DFT results

PBE+rVV10L predicts that AgAsBa (space group P6$_{3}$/mmc) has a volume of 27.7 Å³/atom. Experimentally, it has a volume of 27.32 Å³/atom (diffraction).